Calculations on MgIn2S4 (Imma) (on the r2SCAN structure) with G0W0 from r²SCAN, plus r²SCAN's shift by spin-orbit coupling yield a calculated band gap of 2.27 eV.

Experimentally, BP (F-43m) has a smallest direct gap of 4.25 eV (film, photo- and electroreflectance). With DFT-PBEsol, we obtain for zinc-blende boron phosphide a calculated least direct gap of 3.38 eV.

When ZnMoO4 (P-1) is measured, the volume is 14.27 Å³/atom (diffraction). With B3LYP, we obtain for ZnMoO4 (P-1) a volume of 15.3 Å³/atom.

With r²SCAN+rVV10, we obtain for BaMn2Sb2 (I4/mmm) (remark: in its own antiferromagnetic order) a net moment of 0.00 μB/atom.

In the lab, Tm2ZnS4 (Pnma) shows a = 13.308, b = 7.769, c = 6.285 Å (diffraction, on the paper's own axes). Calculations on olivine Tm2ZnS4 with BLYP yield a lattice constant a of 13.601 Å, a lattice constant b of 7.903 Å and a lattice constant c of 6.387 Å.

With HSE06+D3, we obtain for EuPd2Si2 (I4/mmm) an energy of formation of -0.90 eV/atom.

Experimentally, ReB2 (P63/mmc) has a C33 of 1023 GPa (hexagonal ReB2 type, 295 K, resonant ultrasound spectroscopy), a C44 of 269 GPa (hexagonal ReB2 type, 295 K, resonant ultrasound spectroscopy) and a C66 of 241 GPa (hexagonal ReB2 type, 295 K, resonant ultrasound spectroscopy). With rVV10, we obtain for hexagonal ReB2 (P63/mmc) an elastic constant C33 of 990 GPa, an elastic constant C44 of 252 GPa and an elastic constant C66 of 242 GPa.

Calculations on wakefieldite (cerium vanadate) with DFT-PBE yield an isotropic shear modulus of 40.2 GPa, an isotropic Young's modulus of 106 GPa, an isotropic Poisson's ratio of 0.320, an elastic constant C11 of 176 GPa, an elastic constant C12 of 21.2 GPa and an elastic constant C13 of 64.6 GPa.

Experiment gives BaRuO3 (R-3m) a volume of 13.78 Å³/atom (diffraction). With rVV10, we obtain for 9R-barium ruthenate (R-3m, No. 166) a volume of 14.2 Å³/atom.

Calculations on Mn3Sn (P6_3/mmc, No. 194) with r²SCAN+D4 yield a longitudinal speed of sound of 4.25 km/s, a transverse speed of sound of 2.44 km/s and a Debye temperature of 317 K.

With BLYP, we obtain for Sr2AlNbO6 (Fm-3m) an electronic permittivity of 4.49.

When ZnWO4 (P2/c) is measured, the highest zone-centre phonon is 908 cm⁻¹ (wolframite, monoclinic, powder, 300 K, Raman scattering). With PBEsol, harmonic, on the crystal relaxed again in that, we obtain for ZnWO4 (zinc tungstate) (P2/c, No. 13) (remark: without LO-TO splitting) a top optical phonon of 880 cm-1.

In experiments on YGa2 (P6/mmm), a = 4.211, c = 4.112 Å (diffraction). Calculations on YGa2 (P6/mmm, No. 191) with DFT (r2SCAN) yield a lattice constant c of 4.138 Å.

Measurements on La3LuSe6 (Pnnm) find a band gap of 1.26 eV (powder, diffuse reflectance). Calculations on La3LuSe6 (Pnnm, No. 58) (based on the r²SCAN-rVV10 crystal structure) with mBJ yield a calculated band gap of 1.09 eV.

Experiment gives BiTeCl (P63mc) a band gap of 0.77 eV (an absorption edge that doping may raise slightly, at 5 K, by infrared transmission, on thin flakes). With HSEsol, we obtain for BiTeCl (bismuth tellurochloride) (P6_3mc, No. 186) a calculated least direct gap of 1.86 eV.

Experimentally, As2O5 (P212121) has a formation enthalpy of -221.1 kcal/mol, or -1.37 eV/atom (298 K). With revPBE+D3, we obtain for orthorhombic arsenic pentoxide an energy of formation of -0.98 eV/atom.

Experimentally, V3Sn (Pm-3n) has a = 4.96 Å (X-ray diffraction). With PBE+D3, we obtain for A15 V3Sn (Pm-3n) a lattice constant a of 4.894 Å.

Calculations on LiAl(PO4)(OH) (P-1) with revPBE yield an electronic permittivity of 2.72.

Calculations on Tl2BiP2S7 (C2/c, No. 15) with DFT (r2SCAN) yield a lattice constant a of 23.335 Å, a lattice constant b of 6.758 Å, a lattice constant c of 18.845 Å and a cell angle β of 120.56 degrees.

In the lab, TiF3 (R-3c) shows a = 5.434, c = 13.642 Å (diffraction). Calculations on rhombohedral titanium trifluoride with hybrid DFT (HSE06) yield a lattice constant a of 5.571 Å and a lattice constant c of 13.669 Å.

Calculations on bcc vanadium with DFT (r2SCAN) yield a net moment of 0.00 μB/atom.

In experiments on Ta (Im-3m), a = 3.29 Å (bcc, 298 K). Calculations on Ta (Im-3m) with BLYP yield a lattice constant a of 3.353 Å.

Calculations on perovskite potassium magnesium fluoride with DFT (r2SCAN) yield a calculated band gap of 8.34 eV.

In experiments on TbFeO3 (Pnma), the formation enthalpy is -1372 kJ/mol (298.15 K, solid-state electrochemical cells and DSC). With PBE+D3, we obtain for orthorhombic perovskite terbium orthoferrite an energy of formation of -2.48 eV/atom.